Computed values

crystal & symmetry & system & method & remark & result & measured \\
\hline
Pt$_{2}$PdSb$_{2}$ & R$\bar{3}$m, #166 & - & r2SCAN+rVV10 & - & calculated band gap 0.0 eV & - \\
AlFe$_{7}$ & I4/mmm, #139 & - & DFT (r2SCAN) & - & shear modulus 68 GPa; Young's modulus 180 GPa & - \\
La$_{2}$C(0001) surface & R$\bar{3}$m, #166 & - & r2SCAN+rVV10 & - & work function 3.5 eV & - \\
CsSbI4 & C2/c & - & r2SCAN+rVV10 & - & bulk modulus 12 GPa & - \\
corundum-type Mg4Ta2O9 & P-3c1 & - & DFT (r2SCAN) & - & magnetic moment 0.0 μB per atom & - \\
Zr$_{3}$SiO$_{8}$ & I$\bar{4}$2m, #121 & nitrogen interstitial & DFT (r2SCAN) & - & volume that one added N atom takes up 10.6 Å³; change of the cell's net moment with one N atom added 1 μB & - \\
Sb$_{2}$TeS$_{6}$ & C2/m, #12 & - & r2SCAN+D4 & - & density 4.36 g/cm³; energy above competing phases 118 meV/atom; states at Fermi level 0.51 per eV per atom & - \\
Bi2Se & P-3m1 & - & r2SCAN+rVV10 & - & density 8.67 g/cm³; energy above competing phases 7 meV/atom; cohesive energy 2.84 eV/atom; states at Fermi level 0.05 per eV per atom & - \\
ZrSI & Cmcm, #63 & - & r2SCAN+rVV10 & - & calculated band gap 0.0 eV & - \\
YPr$_{7}$Cs$_{24}$O$_{24}$(11$\bar{2}$) surface & Cm, #8 & - & DFT (r2SCAN) & perhaps lowered by a distortion & surface energy 0.2 J/m² & - \\
Sn$_{4}$NiSr & Cmcm, #63 & - & r2SCAN+rVV10 & - & density 7.12 g/cm³; energy above competing phases 49 meV/atom; cohesive energy 3.80 eV/atom; states at Fermi level 0.47 per eV per atom & - \\
CuBiTe$_{2}$ & P3m1, #156 & - & HSE06 with spin-orbit coupling & - & narrowing of HSE06's band gap by spin-orbit coupling 1.04 eV & - \\
MoBiO$_{4}$ & Pna2$_{1}$, #33 & - & DFT (r2SCAN) & the magnetic order is undecided & magnetic moment 0.2 μB per atom & - \\
GaIr$_{2}$Ca$_{2}$ & Immm, #71 & - & DFT (r2SCAN) & - & volume 20 Å³ per atom & - \\
Sr$_{8}$Sb$_{5}$Cl & I$\bar{4}$, #82 & - & r2SCAN+rVV10 & - & magnetic moment 0.0 μB per atom & - \\
TaNbO5 & Pnma & - & derived from HSE06, and from the study of self-trapping (r2SCAN, with the carrier's self-interaction removed), with any spin-orbit correction & - & calculated band gap, with any spin-orbit shift, less the depth of the self-trapped hole's level 2.01 eV & - \\
SnZnCu$_{2}$Se$_{2}$S$_{2}$ & Fmm2, #42 & - & a search for surface states (r2SCAN) & a learned potential puts a cut that couldn't be used 0.10 J/m² lower & calculated part of the gap that surface states fill 0.14 eV & - \\
BaAg2Al3 & P6/mmm & (21-30) surface & DFT (r2SCAN) & - & surface energy 0.8 J/m² & - \\
monoclinic V$_{2}$O$_{3}$ & - & - & r2SCAN+U+rVV10 & - & formation energy -2.5 eV per atom & V2O3 (R-3c): formation enthalpy = -1219 kJ/mol (298 K, Kubaschewski thermochemical tables) \\
Al$_{2}$Co$_{3}$Fe & P$\bar{3}$m1, #164 & - & DFT (r2SCAN) & - & calculated band gap 0.0 eV & - \\
beta-HfMo2O8 & C2/c & (001) surface & band alignment in G0W0 (on r2SCAN's bands) & about 1.5 eV more on a face of like energy & ionisation energy by G0W0 9.36 eV; electron affinity by G0W0 at the most stable face 4.54 eV & - \\
Ti$_{8}$Pb$_{7}$SiO$_{24}$ & Cm, #8 & - & DFT (r2SCAN) & - & shear modulus 40 GPa; Young's modulus 100 GPa & - \\
Zr$_{4}$O(0001) surface & R$\bar{3}$, #148 & slab: large & RPBE & - & adsorption energy of H by RPBE -1.049 eV & - \\
GdCa$_{2}$O$_{3}$ & Immm, #71 & - & r2SCAN+rVV10 & - & magnetic moment 0.0 μB per atom & - \\